GeSiO4 (Cmmm) by GGA-PBE => calculated widest gap near the Fermi level 3.080 eV, calculated gap between filled and empty levels 3.080 eV
GeSi11 (P-4m2), B-for-Si substitution (B_Si) (site 4 of 6), 4.55% B by GGA-PBE => calculated widest gap near the Fermi level 0.418 eV, calculated gap between filled and empty levels 0.000 eV
Zn3SSe2 (P3m1), neutral S on the Se site (S_Se) (site 1 of 2), 24-atom cell by GGA-PBE => calculated widest gap near the Fermi level 1.479 eV, calculated gap between filled and empty levels 1.479 eV
3C-silicon carbide (F-43m), neutral C-site vacancy (V_C), 54-atom cell by PBE+D3(BJ) (remark: doubtful: the moment doesn't fit the electron count, so bands are partly filled on this k-mesh) => calculated widest gap near the Fermi level 1.433 eV, calculated gap between filled and empty levels 0.000 eV; vs expt.: undoped SiC (F-43m): band gap = 2.3 eV
ordered W0.5Mo0.5S0.75Se1.25 (P3m1), Cr-for-W substitution (Cr_W) (site 2 of 2), 12.5% Cr by GFN1-xTB (tight binding) (remark: doubtful: it relaxed to a cell whose proportions differ from the given one's by over 8%) => calculated widest gap near the Fermi level 0.689 eV, calculated gap between filled and empty levels 0.689 eV
ordered In0.4Ga0.2Al0.4P (Cm) by HSE06@PBE => calculated widest gap near the Fermi level 2.203 eV, calculated gap between filled and empty levels 2.203 eV
LaYTa2O8 (P2), neutral La interstitial, 24-atom cell by GGA-PBE (remark: doubtful: the moment doesn't fit the electron count, so bands are partly filled on this k-mesh) => calculated widest gap near the Fermi level 2.232 eV, calculated gap between filled and empty levels 0.000 eV
K2Sb2Al2O7 (P-3m1), Si substituting for Sb, 1 in 4 by r2SCAN meta-GGA => calculated widest gap near the Fermi level 2.054 eV, calculated gap between filled and empty levels 2.054 eV
KSn2Cl5 (I4/mcm), In substituting for Sn, 25% In by HSE06 hybrid DFT => calculated widest gap near the Fermi level 1.632 eV, calculated gap between filled and empty levels 1.185 eV, net spin moment of the cell 1 μB, largest spin moment on one atom 0.275 μB
ordered AlSb0.25As0.75 (P-43m) by GGA-PBEsol => calculated widest gap near the Fermi level 0.638 eV, calculated gap between filled and empty levels 0.638 eV
CdZnTe2 (P-4m2), neutral Te vacancy, 32-atom cell by revPBE => calculated widest gap near the Fermi level 1.634 eV, calculated gap between filled and empty levels 1.634 eV
InAl2P3 (P3m1) by GGA-PBEsol => calculated widest gap near the Fermi level 1.211 eV, calculated gap between filled and empty levels 1.211 eV